{"formula": "ordered Sc0.5In0.5N", "sg": "R-3m", "case": "-1.5% uniaxial strain along [0001]", "xc": "HSEsol+SOC", "computed minimum direct band gap [eV]": 3.452}
{"formula": "orthorhombic tin selenide", "sg": "Pnma", "case": "+2.4% shear strain between [001] and [100]", "xc": "GW (G0W0@PBE)", "computed minimum direct band gap [eV]": 1.135, "experiment": "unstrained SnSe (orthorhombic layered Pmcn, Pnma): smallest direct gap = 1.05 eV (300 K, polarised white-light reflection/transmission)"}
{"formula": "Pb3HgS2Se2", "sg": "Cm", "xc": "DFT (PBEsol)", "computed minimum direct band gap [eV]": 1.075}
{"formula": "Sr2BiAsO6", "sg": "I4/m", "xc": "HSE06@PBE", "computed minimum direct band gap [eV]": 3.687}